When a substitutional Cu impurity at the Mg site (site 1 of 5) in Mg-Y compound Mg15Y in No. 187 (site fraction 1/45) is calculated with SG4, the DOS within ~0.4 eV of E_F is 0.475 states/eV per atom.
We ran HISS on a neutral vacant C site (site 2 of 2) in vanadium carbide V4C3 in No. 65 (28-atom simulation cell) and found that its DOS within ~0.4 eV of E_F is 0.458 states/eV per atom.
We ran r2SCAN meta-GGA on the Y-Fe-Ir-Ga compound Y2FeIrGa4 in No. 38 (remark: not the ground state) and found that its DOS within ~0.4 eV of E_F is 0.515 states/eV per atom, its spin polarization P close to the Fermi level is -23.03 % and its largest local magnetic moment (spin contribution) is 2.678 μB.
We ran HISS on the Ni-Cu compound NiCu4 in No. 139 and found that its DOS within ~0.4 eV of E_F is 0.294 states/eV per atom.
When a neutral vacant Pd site (3-fold site) in strontium palladium antimonide Sr3Pd4Sb4 in No. 71 (33-atom simulation cell) is calculated with HSE06 hybrid DFT, the DOS within ~0.4 eV of E_F is 0.393 states/eV per atom.
We ran HSE06 hybrid DFT on a substitutional Mg impurity at the Al site (site 1 of 2) in D022 vanadium trialuminide (site fraction 1/27) and found that its DOS within ~0.4 eV of E_F is 0.253 states/eV per atom.
When neutral La on the Mn site in La-Mn-Rh compound LaMn2Rh3 in No. 191 (36-atom simulation cell) is calculated with r2SCAN+rVV10, the DOS within ~0.4 eV of E_F is 0.618 states/eV per atom, the spin polarization P close to the Fermi level is 12.74 %, the total spin magnetic moment of the cell is 42.05 μB and the largest local magnetic moment (spin contribution) is 3.734 μB.
We ran GGA-PBEsol on YbScBi4O8I2 in I4/mmm and found that its DOS within ~0.4 eV of E_F is 0.320 states/eV per atom and its E_mix (ref. YbBi2O4I and ScBi2O4I, both P4/mmm) is -10.01 meV/atom.
We ran GGA-PBEsol on the Ti-Ni-Zn compound Ti2Ni9Zn in No. 123 (remark: doubtful) and found that its DOS within ~0.4 eV of E_F is 0.867 states/eV per atom.
We ran r2SCAN+SOC on neutral Al on the Ta site in Ta-Ru-Al compound Ta2Ru5Al3 in No. 2 (30-atom simulation cell) and found that its DOS within ~0.4 eV of E_F is 0.427 states/eV per atom.
When a neutral vacant Sr site (4-fold site) in Sr-Ag-In compound Sr5Ag2In in No. 69 (32-atom simulation cell) is calculated with r2SCAN meta-GGA, the DOS within ~0.4 eV of E_F is 0.704 states/eV per atom.
We ran HSE06 hybrid DFT on a neutral interstitial O atom in tantalum tungsten carbide Ta3WC3 in No. 160 (28-atom simulation cell) and found that its DOS within ~0.4 eV of E_F is 0.286 states/eV per atom.
We ran BEEF-vdW on the Ir-Cu compound Ir3Cu in No. 12 and found that its DOS within ~0.4 eV of E_F is 0.935 states/eV per atom.
We ran GGA-PBEsol on a substitutional Ge impurity at the Al site in Ti-Mo-Al compound TiMo6Al in No. 200 (site fraction 1/4) and found that its DOS within ~0.4 eV of E_F is 0.694 states/eV per atom.
We ran vdW-DF3-opt1 on a substitutional Au impurity at the Pt site in Y-Pt compound Y2Pt in No. 62 (site fraction 1/8) and found that its DOS within ~0.4 eV of E_F is 0.934 states/eV per atom.
When the Sr-Ir-Rh-Ga compound SrIrRh2Ga4 in No. 166 is calculated with DFT-LDA, the DOS within ~0.4 eV of E_F is 0.399 states/eV per atom.
When a substitutional Ti impurity at the vanadium site (site 2 of 3) in vanadium(III) oxide in No. 148 (dopant: Ti, 25%) is calculated with GGA-PBEsol, the DOS within ~0.4 eV of E_F is 0.730 states/eV per atom, the spin polarization P close to the Fermi level is 29.93 %, the total spin magnetic moment of the cell is 2.468 μB and the largest local magnetic moment (spin contribution) is 1.287 μB.
We ran r2SCAN+D3(BJ)-ATM on TaW3S7Se in No. 6 and found that its DOS within ~0.4 eV of E_F is 0.243 states/eV per atom.
When a substitutional Sn impurity at the In site in Sc-Zr-In compound ScZrIn in No. 194 (site fraction 1/12) is calculated with r2SCAN meta-GGA (remark: doubtful: the cells may differ in a second way, such as a distortion that only some of them made, so their differences needn't come from the stated change), the DOS within ~0.4 eV of E_F is 1.078 states/eV per atom.
We ran GGA-PBEsol on a neutral vacant In site in titanium indium sulfide Ti3InS6 in No. 148 (40-atom simulation cell) and found that its DOS within ~0.4 eV of E_F is 0.386 states/eV per atom.
We ran r2SCAN meta-GGA on the La-Y-Ni compound La2YNi in No. 99 and found that its DOS within ~0.4 eV of E_F is 1.210 states/eV per atom.
When the Mo-Al compound MoAl12 in No. 204 is calculated with rVV10, the DOS within ~0.4 eV of E_F is 0.355 states/eV per atom.
When the barium platinum germanide BaPtGe3 in No. 107 is calculated with r2SCAN meta-GGA, the DOS within ~0.4 eV of E_F is 0.326 states/eV per atom.
When Sc2Mn2CSi2 in I4/mmm is calculated with GGA-PBEsol, the DOS within ~0.4 eV of E_F is 0.798 states/eV per atom, the spin polarization P close to the Fermi level is -2.68 % and the largest local magnetic moment (spin contribution) is 0.499 μB.
When a neutral vacant Cu site (next to 8 Pd and 4 Sn) in cabriite (Pd2CuSn) (32-atom simulation cell) is calculated with GGA-PBEsol, the DOS within ~0.4 eV of E_F is 0.439 states/eV per atom.
When a substitutional Co impurity at the Ni site (site 2 of 7) in Ni-Cu compound Ni13Cu3 in No. 38 (site fraction 1/26) is calculated with DFT-LDA, the DOS within ~0.4 eV of E_F is 1.471 states/eV per atom, the spin polarization P close to the Fermi level is -53.72 %, the total spin magnetic moment of the cell is 14.93 μB and the largest local magnetic moment (spin contribution) is 1.681 μB.
We ran r2SCAN meta-GGA on a substitutional In impurity at the Ga site (site 1 of 3) in La-Au-Zn-Ga compound La2Au3ZnGa4 in No. 115 (site fraction 1/16) and found that its DOS within ~0.4 eV of E_F is 0.426 states/eV per atom.
We ran HSE06 hybrid DFT on neutral Zr on the In site in zirconium indium carbide Zr2InC in No. 166 (52-atom simulation cell) and found that its DOS within ~0.4 eV of E_F is 0.343 states/eV per atom.
We ran GGA-PBEsol on a neutral vacant Cu site in copper titanium germanide CuTiGe in No. 186 (36-atom simulation cell) and found that its DOS within ~0.4 eV of E_F is 0.501 states/eV per atom.
When L12 CoPt3 is calculated with r2SCAN meta-GGA, the DOS within ~0.4 eV of E_F is 0.789 states/eV per atom, the spin polarization P close to the Fermi level is -18.09 % and the largest local magnetic moment (spin contribution) is 2.271 μB. When it is measured, the ordered moment is 1.64 μB (for Co, polarized neutron diffraction).
We ran AM05 on La2Lu2Te2SeS in P2/m and found that its DOS within ~0.4 eV of E_F is 0.455 states/eV per atom.
We ran r2SCAN meta-GGA on a substitutional Se impurity at the Te site (next to 1 Cu and 2 Pd) in palladium copper telluride PdCuTe4 in No. 10 (site fraction 1/32) and found that its DOS within ~0.4 eV of E_F is 0.500 states/eV per atom.